Calculated properties

When Ba2SrSeO6 [Fm-3m] is calculated with DFT-r2SCAN, the lowest optical-branch frequency at the BZ center (negative for an imaginary mode) is 66.21 cm⁻¹, the average high-frequency dielectric constant is 3.817, the static refractive index n(0) averaged over directions is 1.954 and the birefringence (n_e − n_o) is 0.000.
We ran DFT-r2SCAN on Rb2MgSnSe4 [I-4] and found that its ΔH_f is -1.2 eV per atom.
When MgCdSeS [Pmm2] is calculated with DFT-r2SCAN, the lowest optical-branch frequency at the BZ center (negative for an imaginary mode) is 45.63 cm⁻¹.
We ran HISS on Ti5Nb [P6/mmm] (remark: doubtful: the cell and its end members may not have kept one structure) and found that its ΔE_mix vs. P6/mmm Ti and P6/mmm Nb is 32.81 meV/atom.
We ran PBEsol on HSE06 bands + spin-orbit coupling on tetragonal perovskite PbTiO3 (uniaxially strained by -2.4% along [100]) and found that its direction-averaged hole drift mobility at room temperature is 57.90 cm2/V·s, its 300 K mobility of holes in the loading direction is 72.88 cm2/V·s and its average hole mobility perpendicular to the stress at room temperature is 50.41 cm2/V·s.
When CsLi2TeBr [I4mm] is calculated with r2SCAN0, the calculated band gap E_g is 4.5 eV.
We ran DFT-HSE06 on Cu3Si [P63/mmc] and found that its ΔH_f is 0.0 eV per atom. In experiments on Cu3Si (phase not stated), the formation enthalpy is -13.6 kJ/mol.
When LuAlO3 [P21/m] is calculated with DFT-HSE06 (remark: without LO-TO splitting), the maximum zone-center phonon frequency (no LO-TO splitting) is 798 cm⁻¹.
When In2AlNP2 [I-4m2] is calculated with WC (remark: doubtful: it includes the strain energy of another functional's geometry), the ΔH_f is -0.2 eV per atom.
We ran DFT-r2SCAN on Au2In2TeSe3 [P1] and found that its average high-frequency dielectric constant is 8.145 and its static refractive index n(0) averaged over directions is 2.854.
We ran r2SCAN+SOC on Pb3HgSe4 [P4/mmm] and found that its mean atomic volume is 28 Å³/atom.
We ran rVV10 on TiMoS4 [R3m] and found that its c33 is 50.54 GPa, its c44 is 10.86 GPa and its ν_VRH is 0.272.
We ran WC on epsilon1-Cu3Ge [Pmmn] and found that its calculated band gap E_g is 0.0 eV.
When Ruddlesden-Popper Sr2TiO4 is calculated with TASK, the calculated band gap E_g is 2.8 eV. Experimentally, it has an optical gap of 3.46 eV (from a Tauc plot for an indirect gap, at an unstated temperature, by diffuse reflectance, on a powder).
We ran r2SCAN+D4 on Ba2AgAuO4 [C2/m] and found that its average electron effective mass is 0.71 mₑ.
We ran DFT-PBEsol on KNa2N9 [C2/m] and found that its static dielectric constant ε_0 is 5.
When Cu2CdSiS2Te2 [C2] (+1% uniaxial strain along [001]) is calculated with DFT-r2SCAN, the mean atomic volume is 23 Å³/atom.
We ran DFT (LDA) on Ge4Si [I4/mmm] and found that its ΔH_f is 0.4 eV per atom.
We ran DFT-r2SCAN on MgMoN2 [P63/mmc] (+4.5% biaxial strain in the (10-10) plane, other dimensions held) (remark: without LO-TO splitting) and found that its maximum zone-center phonon frequency (no LO-TO splitting) is 717 cm⁻¹.
When Ca2Sn2AsP [P4mm] is calculated with PET-MAD-S 1.6 (machine-learned potential), the ΔH_f is -0.9 eV per atom.
When Ag2MgHgF6 [R3] (in the unit cell of Na2MgHgF6) is calculated with DFT-r2SCAN (remark: without LO-TO splitting), the maximum zone-center phonon frequency (no LO-TO splitting) is 520 cm⁻¹.
We ran DFT-PBEsol on TaAu [Pmmn] (remark: without LO-TO splitting) and found that its maximum zone-center phonon frequency (no LO-TO splitting) is 174 cm⁻¹.
We ran DFT-r2SCAN on ZnCd2 [Fm-3m] and found that its mass density is 7.484 g/cm^3, its mean nearest-neighbour (NN) spacing is 2.755 Å, its a is 6.362 Å and its average Cd-site bond length (4 nearest neighbors) is 2.755 Å.
We ran DFT-r2SCAN on Bi2ScAlO6 [R3] and found that its ω_max(Γ) of the simulation cell is 714.3 cm⁻¹ and its energy of mixing ΔE_mix (reference states: BiAlO3 and BiScO3, both in space group R3c) is 8.499 meV/atom.
We ran MACE-MPA-0 (machine-learned potential) on Zr3Ni [P4/mmm] and found that its c44 is 46.10 GPa, its ν_VRH is 0.355, its isotropic aggregate V_P is 4.699 km s⁻¹, its polycrystalline transverse sound velocity is 2.225 km s⁻¹ and its θ_D^el is 275.4 K.
When SnGeSi [P3m1] ((0001) in-plane biaxial strain of -1%) is calculated with DFT-HSE06, the strain energy is 2.488 meV/atom and the mean in-plane stress σ_∥ (positive = tensile) is -1.594 GPa.
We ran r2SCAN+D3(BJ) on CdSbO2F [P21/m] and found that its orientationally averaged effective hole mass (harmonic average) is 0.871 mₑ.
We ran PET-OMAD-S (machine-learned potential) on Y2RuSi2 [P4/mbm] and found that its mean atomic volume is 19 Å³/atom.
When Ba3TiSn2O9 [P-3m1] is calculated with DFT-HSE06, the orientationally averaged effective hole mass (harmonic average) is 1.068 mₑ, the Hill shear modulus is 106.4 GPa, the Hill Young's modulus E_H is 263.6 GPa, the c11 is 313.4 GPa, the c12 is 98.17 GPa and the c13 is 92.65 GPa.
When AlB4P3As2 [R3m] is calculated with revTPSS (remark: doubtful: the gap is so narrow that the bands may be inverted), the orientationally averaged effective hole mass (harmonic average) is 0.376 mₑ.
When Ni3Zn3Ga [R-3m] is calculated with PET-OMat-S (machine-learned potential), the ΔH_f is -0.2 eV per atom.
When CaTiF6 [R-3] is calculated with r2SCAN+D3(BJ)-ATM, the mean atomic volume is 17 Å³/atom. Experimentally, CaTiF6 (R-3m) has a volume of 16.99 Å³/atom (diffraction).